Q: What does r2SCAN give for Se (space group C2/m) (at 6 GPa)?
A: The volume is 21 Å³ per atom.
Experimentally, Se (P21/c) at ambient pressure has a volume of 29.25 Å³/atom (150 K, diffraction).

Q: What does SevenNet-l3i5 (machine-learned potential) give for ZrTaNb2N4 (space group Pmm2) (remark: without LO-TO splitting)?
A: The top zone-centre optical mode is 790 cm^-1.